Simulation summary

Task: estimate the DFT-r2SCAN result for SrZn2F6 (space group P-31m) (-2% uniaxial strain along [1-100]).
Answer: lattice parameter along the a axis 5.240 angstrom, lattice parameter c 5.256 angstrom, calculated density 4.355 g cm⁻³, mean nearest-neighbour distance 2.067 angstrom, shortest center-to-vertex distance in the F coordination polyhedron 2.020 angstrom and maximum first-shell F–neighbour separation r_max 2.036 angstrom

Task: estimate the HISS result for FePt2Ni (space group C2/m, no. 12) (remark: doubtful: it relaxed to a cell whose proportions differ from the given one's by over 8%).
Answer: computed energy band gap 0.0 eV

Q: What does DFT-PBEsol give for Na2SrSnTe4 (space group I-42m, no. 121)?
A: The C33 is 47.83 GPa, the C44 is 7.44 GPa, the Voigt-Reuss-Hill Poisson ratio ν_VRH is 0.358, the longitudinal wave velocity of the polycrystalline aggregate is 2.639 km/s, the S-wave velocity of the polycrystalline material is 1.242 km/s and the elastic-constant Debye temperature T_D is 132.5 K.

Q: What does MACE-MPA-0 (machine-learned potential) give for HfAg5 (space group P4/mmm, no. 123) (+1% isotropic strain within the (001) plane)?
A: The total energy per atom referenced to zero strain is 0.171 meV atom⁻¹ and the average in-plane stress (tensile positive) is 0.128 GPa.

Q: What does DFT-HSE06 give for Cu3BiTe4 (space group I4/mmm, no. 139) (remark: without LO-TO splitting)?
A: The highest phonon wavenumber at q = 0 (without LO–TO splitting) is 165 cm-1.

Task: estimate the DFT-PBEsol result for BaTaBiO6 (space group P312, no. 149).
Answer: lowest q = 0 optical phonon frequency ν_opt (minus sign if imaginary) 58.37 cm-1, mean clamped-ion dielectric constant 4.699, long-wavelength index of refraction (isotropic average) 2.168 and n_e − n_o -0.490

Q: What does EAM (force field) give for MoPt2-type WPt2 (at p = 8 GPa)?
A: The lowest q = 0 optical phonon frequency ν_opt (minus sign if imaginary) is 76.47 cm-1.

Task: estimate the PBEsol+D3(BJ) result for Mg2GeO4 (space group Fd-3m, no. 227).
Answer: cell volume per atom 10 Å³/atom
In experiments on it, the volume is 10.01 Å³/atom (diffraction).

Q: What does PET-MAD-S 1.6 (machine-learned potential) give for Cd2Zn3S3Te2 (space group R3m, no. 160)?
A: The lowest q = 0 optical phonon frequency ν_opt (minus sign if imaginary) is 27.76 cm-1.

Task: estimate the DFT-r2SCAN result for NbMo2 (space group Cmcm, no. 63).
Answer: lattice parameter along the a axis 3.195 angstrom, b 13.62 angstrom, lattice parameter c 4.511 angstrom, calculated density 9.641 g cm⁻³, mean nearest-neighbour distance 2.724 angstrom and shortest center-to-vertex distance in the Nb coordination polyhedron 2.764 angstrom

Q: What does evGW0@r²SCAN give for MgB2GeN4 (space group I-42m) (+2.4% uniaxial strain along [100], other dimensions held)?
A: The computed direct band gap is 4.555 eV.

Task: estimate the PET-OMAD-S (machine-learned potential) result for V6RuMo (space group P4/mmm, no. 123).
Answer: lowest q = 0 optical phonon frequency ν_opt (minus sign if imaginary) 153.6 cm-1

Q: What does DFT (LDA) give for SrMgAgBi (space group F-43m)?
A: The B_0 is 47 GPa.

Q: What does DFT-PBEsol give for LaCu2AsP (space group I4mm)?
A: The B_0 is 106 GPa.

Task: estimate the DFT-r2SCAN result for InGaNAs (space group R3m, no. 160) (-1% isotropic strain within the (0001) plane).
Answer: cell volume per atom 19 Å³/atom

Task: estimate the Stillinger-Weber (force field) result for Hg4Se3Te (space group P3m1, no. 156).
Answer: polycrystalline shear modulus in the Voigt-Reuss-Hill approximation 16.83 GPa, E_VRH 45.21 GPa, C11 70.47 GPa, C12 37.68 GPa, C13 34.96 GPa and C33 77.06 GPa

Task: estimate the rVV10 result for Nb2Se3Te (space group P-6m2, no. 187).
Answer: density of states within about 0.4 eV of the Fermi energy 0.825 states/eV per atom, polycrystalline shear modulus in the Voigt-Reuss-Hill approximation 13.31 GPa, E_VRH 36.04 GPa, C11 91.38 GPa, C12 41.37 GPa and C13 21.06 GPa

Q: What does PET-MAD-S 1.6 (machine-learned potential) give for Cs3H2F (space group P-3m1)?
A: The lowest q = 0 optical phonon frequency ν_opt (minus sign if imaginary) is 37.70 cm-1.

Task: estimate the MS-B86bl result for CaCu2As2 (space group P-3m1).
Answer: computed energy band gap 0.0 eV

Q: What does DFT-PBEsol give for CsRbHgGeSe4 (space group I222)?
A: The longitudinal wave velocity of the polycrystalline aggregate is 2.443 km/s, the S-wave velocity of the polycrystalline material is 1.267 km/s and the elastic-constant Debye temperature T_D is 135.3 K.

Task: estimate the optPBE-vdW result for O3-NiO2.
Answer: computed energy band gap 0.9 eV

Task: estimate the DFT-HSE06 result for BaCd3S4 (space group P4/mmm, no. 123) (at p = 2 GPa).
Answer: computed direct band gap 1.354 eV

Q: What does DFT-HSE06 give for HfZr3CN3 (space group Pm-3m, no. 221)?
A: The Voigt-Reuss-Hill Poisson ratio ν_VRH is 0.216, the longitudinal wave velocity of the polycrystalline aggregate is 7.728 km/s, the S-wave velocity of the polycrystalline material is 4.651 km/s and the elastic-constant Debye temperature T_D is 668.2 K.

Task: estimate the DFT-r2SCAN result for Ce4Mn4SiGe3 (space group I4mm) (at 5 GPa).
Answer: ΔV/V -4.985 %

Task: estimate the DFT-HSE06 result for Ru2PtNi (space group Pmm2, no. 25) (remark: doubtful: it includes the strain energy of another functional's geometry).
Answer: ΔH_f 0.1 eV/atom

Task: estimate the DFT-r2SCAN result for Ba2P (space group Fm-3m, no. 225).
Answer: ΔH_f -1.0 eV/atom

Q: What does DFT-r2SCAN give for Mg2AgAlS4 (space group I-42m, no. 121)?
A: The mean clamped-ion dielectric constant is 4.439, the long-wavelength index of refraction (isotropic average) is 2.107 and the n_e − n_o is -0.058.

Q: What does PET-OMAD-S (machine-learned potential) give for CaRuGa2 (space group P4/mmm, no. 123) (remark: without LO-TO splitting)?
A: The highest phonon wavenumber at q = 0 (without LO–TO splitting) is 217 cm-1.

Task: estimate the r²SCAN+SOC result for Rb2InBi (space group Cmcm, no. 63).
Answer: density of states within about 0.2 eV of the Fermi energy 0.801 states/eV per atom

Q: What does DFT-r2SCAN give for Pb4ZnSe2Te3 (space group R3m, no. 160) (lattice parameters set to Pb4CdSe2Te3 values) (remark: without LO-TO splitting)?
A: The highest phonon wavenumber at q = 0 (without LO–TO splitting) is 142 cm-1.

Q: What does DFT (LDA) give for HfSe2BrCl (space group P1, no. 1)?
A: The ΔH_f is -1.4 eV/atom.

Task: estimate the TASK result for Ga3Al2N4P (space group Cm) (+2% biaxial strain in the (010) plane).
Answer: computed energy band gap 0.9 eV